I2 Se1 Tl4 in Cmce / r2SCAN+rVV10 / net magnetization 0.00 μB per atom
Mo1 W3(331) in Fm-3m / r2SCAN meta-GGA / vacuum work function 4.39 eV
Fe1 O6 Tl3 in R-3 / HSE06 hybrid DFT / calculated VBM–CBM gap 1.05 eV
double perovskite calcium orthotellurate(10-2) / r2SCAN+rVV10 / surface energy per unit area 1.42 J/m²
quadruple perovskite AgCu₃V₄O₁₂ / r2SCAN meta-GGA / shear modulus 115 GPa / Young modulus 298 GPa
Mg3 Se2 Te1 in Cc / r2SCAN+rVV10 / shear modulus 16 GPa / Young modulus 42 GPa
PtSe in R-3m / rev-vdW-DF2 / cell volume per atom 19.9 Å³/atom
B2 Ge1 Ni5 O10 in Pnma, double counting: following, bands: r2scan, kelvin: 600 / r2SCAN+DMFT at 600 K / proportion of the DMFT states at the poorer bandgap edge belonging to one kind of magnetic ion 0.00 %
Cu7 Rh1 in Fm-3m / r2SCAN meta-GGA / exothermicity of reaction with solid S 1.20 eV per S atom / first-stage gravimetric S uptake capacity 5.2 %
Cu1 Te2 Zn1(101) in I-42d / r2SCAN+rVV10 / vacuum work function 5.29 eV
Ba1 In2(112) in Imma / r2SCAN meta-GGA / surface energy per unit area 0.62 J/m²
S2 Se1 Y2 in Immm / r2SCAN meta-GGA / cell volume per atom 27.7 Å³/atom
As1 Ca1 Fe1 O5 in P2₁2₁2₁ / r2SCAN+U / cell volume per atom 12.6 Å³/atom
CeFe2H6 in Cmmm, (112) surface / r2SCAN meta-GGA / surface energy per unit area 1.10 J/m²
D022-TiGa3 in I4/mmm / r2SCAN meta-GGA / cell volume per atom 15.4 Å³/atom [measured: volume 15.75 Å³/atom (diffraction)]
Rb2 Sn1 Te5 in I4/mcm / r2SCAN meta-GGA / r2SCAN high-frequency relative permittivity 11.83
fcc elemental mercury(100) in Fm-3m / r2SCAN meta-GGA / surface energy per unit area 0.18 J/m²
Ga1 Hf4 N2(023) in Cmcm / r2SCAN meta-GGA / surface energy per unit area 2.02 J/m²
Ge2 Ni1 Pd1 in P2₁/m / r2SCAN meta-GGA / K0 144 GPa
Ag1 In1 Te3 Zn1(031) in C222₁ / r2SCAN+rVV10 / surface energy per unit area 0.44 J/m²
HfTa3N6 in P21/m, (30-1) surface / r2SCAN meta-GGA / vacuum work function 4.76 eV
Al2 Nb3 in I4/mmm / the RPA on formation and cohesion (on r2SCAN's orbitals) / ΔEf^RPA -0.205 eV atom⁻¹ / RPA cohesive energy 5.67 eV atom⁻¹
Ag2 B1 In1 O4 in I-4 / HSE06 hybrid DFT / calculated VBM–CBM gap 1.40 eV
K1 Sb1 Zn1(11-21) in P-6m2 / r2SCAN meta-GGA / surface energy per unit area 0.46 J/m²
Co2SiO4 in Imma / r2SCAN+U / K0 191 GPa [measured: Co2SiO4 (γ (spinel), Fd-3m): bulk modulus 210 GPa (isothermal)]
Cu3Au-type VPt₃ / r2SCAN meta-GGA / cell volume per atom 14.8 Å³/atom [measured: volume 14.59 Å³/atom (diffraction)]
Ag1 As2 S6 V1 in P1 / DFT (HSE06) / bandgap of the HSE06 calculation used as input to G0W0 1.74 eV
CsTa(PO4)2 in P-3m1 / r2SCAN meta-GGA / net magnetization 0.00 μB per atom
Fe1 La2 Li1 O6(0001) in R-3 / r2SCAN meta-GGA / surface energy per unit area 1.03 J/m²
Fe3 Zn5 in Cmmm / r2SCAN meta-GGA / enthalpy of formation -0.01 eV atom⁻¹
NdTh5 in P4/mmm / r2SCAN meta-GGA / K0 51 GPa
Ni1 O4 V1 in C2/m / r2SCAN meta-GGA (remark: the magnetic order is undecided) / net magnetization 0.17 μB per atom